Computed values

We ran HSE on a neutral titanium monovacancy (15-fold site) in Ti$_{7}$Al$_{6}$ (space group R$\bar{3}$m) (supercell of 52 atoms, under aluminum-rich conditions) (remark: doubtful: it includes the strain energy of another functional's geometry) and found that its formation enthalpy is 3.36 eV. When ReAl$_{12}$ (space group Im$\bar{3}$) is calculated with GGA-PBEsol, the volume is 16.1 Å³/atom. When substitutional tantalum on the titanium site (site 3 of 3) in PbTi$_{3}$O$_{7}$ (space group P2$_{1}$/m) (site fraction 1/12) is calculated with r²SCAN, the cell length a is 6.640 Å, the lattice constant b is 3.825 Å, the c lattice constant is 10.77 Å, the mean dopant-site bond length (CN = 6) is 2.005 Å and the atomic volume change ΔΩ/Ω$_{0}$ is 1.181 %. We ran HSE on Fr$_{2}$MgF$_{4}$ (100) (space group I4/mmm) (t$_{film}$ = 10.5 Å) and found that its calculated lowest direct bandgap is 5.826 eV. We ran r²SCAN on the (110) surface of SrCaGe (space group F-43m) (5.2 Å film) and found that its conduction band minimum below the vacuum level is 2.45 eV. We ran HSE on ordered InP$_{0.25}$As$_{0.75}$ (100) (space group Pmn2$_{1}$) (t$_{film}$ = 6.4 Å) and found that its mean nearest-neighbour distance is 2.594 Å, its film thickness t from the outermost nuclear positions is 4.828 Å and its min. internuclear distance is 2.517 Å. When a neutral potassium-on-rubidium antisite in RbKTl$_{2}$Cl$_{4}$ (space group P2/m) (32-atom simulation cell, with respect to the elemental phases) is calculated with vdW-DF3-opt2 (remark: doubtful: it includes the strain energy of another functional's geometry), the formation enthalpy is 0.02 eV. We ran HSE on substitutional bismuth on the germanium site (site 1 of 3) in Ge$_{5}$Si$_{7}$ (space group P2) (site fraction 1/10) and found that its ΔE$_{sub}$ is 1.65 eV. When TiZr2Ga2 (space group P4/mbm) is calculated with HSE, the calculated band gap E$_{g}$ is 0.00 eV. We ran r²SCAN on YCo$_{2}$BGe (space group I4mm) and found that its E$_{f}$ is -0.49 eV per atom. We ran PET-MAD-S 1.6 (machine-learned potential) on a neutral Se-on-Te antisite in Cu2HgSnSe2Te2 (space group Fmm2) (32-atom cell, from the pure elements) and found that its formation enthalpy is -0.27 eV. When substitutional magnesium on the zinc site (site 1 of 3) in Hg$_{2}$Zn$_{3}$Se$_{3}$Te$_{2}$ (space group Cm) (site fraction 1/9) is calculated with r2SCAN+rVV10 (remark: doubtful: it includes the strain energy of another functional's geometry), the ΔE$_{sub}$ is -0.91 eV. When substitutional bismuth on the tantalum site (next to 4 N and 2 O) in gamma-TaNO (site fraction 1/16) is calculated with r2SCANh, the calculated widest band gap in the vicinity of the Fermi level is 2.372 eV and the calculated HOMO-LUMO gap is 2.372 eV. In experiments on undoped TaNO (C2/m), the band gap is 2.03 eV (powder, optical). We ran HSE on MnFeSi$_{2}$ (100) (space group P2$_{1}$) (t$_{film}$ = 13.3 Å) and found that its calculated band gap E$_{g}$ is 0.00 eV. We ran TASK on a 2D sheet of ordered WSe$_{0.5}$Te$_{1.5}$ (space group Pmc2$_{1}$) (number of layers: 2) (remark: doubtful) and found that its ionization potential (IP) is 4.16 eV. When the (0001) surface of 9R Li (space group R-3m) (22.3 Å film) is calculated with r2SCAN+D4, the electronic density of states near the Fermi level (within about 0.2 eV) is 0.477 states/eV per atom. We ran PET-OMat-S (machine-learned potential) on MgPd$_{5}$Ag$_{4}$ (101) (space group P4/mmm) (t$_{film}$ = 6.2 Å) and found that its E$_{surf}$ is 1.27 J/m². We ran SevenNet-l3i5 (machine-learned potential) on Ca$_{5}$Mg (space group P4/mmm) (remark: doubtful: it relaxed to a cell whose proportions differ from the given one's by over 8%) and found that its shear modulus (VRH average) is 7.47 GPa, its E$_{VRH}$ is 19.67 GPa, its elastic stiffness coefficient c$_{11}$ is 29.18 GPa, its elastic stiffness coefficient c$_{12}$ is 10.10 GPa, its elastic stiffness coefficient c$_{13}$ is 15.75 GPa and its elastic stiffness coefficient c$_{33}$ is 20.14 GPa. We ran HSE on Au$_{6}$Ag$_{5}$In (001) (space group Immm) (t$_{film}$ = 12.2 Å) (remark: doubtful) and found that its electronic density of states near the Fermi level (within about 0.2 eV) is 0.275 states/eV per atom. We ran HISS on a (100)-oriented film of BaZnAl$_{3}$ (around 13 angstroms thick, outermost zinc swapped out for gallium) and found that its electronic density of states near the Fermi level (within about 0.2 eV) is 0.338 states/eV per atom. When Ca$_{3}$RhCu (space group Pmmn) is calculated with rVV10 (remark: doubtful: it includes the strain energy of another functional's geometry), the E$_{f}$ is -0.29 eV per atom. We ran HSE on HgPbO$_{3}$ (11$\bar{2}$0) (space group R$\bar{3}$) (t$_{film}$ = 8.7 Å) and found that its conduction band minimum below the vacuum level is 6.26 eV. We ran r²SCAN on Na$_{2}$Sb$_{2}$SeS$_{3}$ (space group Pm) and found that its threshold energy for strong absorption (10 per micrometer) is 2.232 eV, its R at 589 nm is 35.12 %, its refractive index at a wavelength of 589 nm is 3.862, its imaginary refractive index (589 nm) is 0.415, its refractive index at a wavelength of 193 nm is 0.908 and its imaginary refractive index (193 nm) is 1.932. We ran GGA-PBEsol on substitutional tungsten on the titanium site in Sc$_{2}$TiInO (space group P4/mmm) (site fraction 1/6) and found that its ΔE$_{sub}$ is 2.04 eV. When Sb$_{5}$Se$_{5}$S$_{2}$ (100) (space group C2/m) (t$_{film}$ = 19.7 Å) is calculated with HSE, the work function φ is 4.39 eV. When a neutral iridium monovacancy (next to 12 Ir) in Ir$_{7}$Pt (space group Fm$\bar{3}$m) (supercell of 32 atoms) is calculated with GGA-PBEsol, the electronic density of states near the Fermi level (within about 0.4 eV) is 1.094 states/eV per atom. When Ga$_{5}$AlP$_{4}$Sb$_{2}$ (space group Cm) is calculated with PET-MAD-S 1.6 (machine-learned potential), the volume is 23.1 Å³/atom. When Cd$_{2}$ZnSeTe$_{2}$ (space group I$\bar{4}$m2) is calculated with optB88-vdW, the volume is 32.2 Å³/atom. We ran r²SCAN on RbSbTe2 (space group R-3m) and found that its calculated widest band gap in the vicinity of the Fermi level is 0.930 eV and its calculated HOMO-LUMO gap is 0.930 eV. We ran r²SCAN on a (110)-oriented film of Sr$_{2}$Ir (around 8 angstroms thick, outermost iridium swapped out for cobalt) (remark: doubtful: the cell isn't fully relaxed) and found that its electronic density of states near the Fermi level (within about 0.2 eV) is 0.752 states/eV per atom, its degree of spin polarisation around E$_{F}$ is -36.89 % and its largest atomic spin magnetic moment is 1.971 Bohr magnetons. We ran PET-OMAD-S (machine-learned potential) on a neutral sulfur monovacancy (next to 2 Pb and 4 Sn) in Pb$_{2}$Sn$_{2}$S$_{3}$Te (space group P$\bar{1}$) (32-atom simulation cell, with respect to the elemental phases) and found that its formation enthalpy is 1.85 eV. We ran LDA on CsGaBiH (11$\bar{2}$0) (space group P3m1) (t$_{film}$ = 11.3 Å) and found that its ionization potential (IP) is 3.88 eV.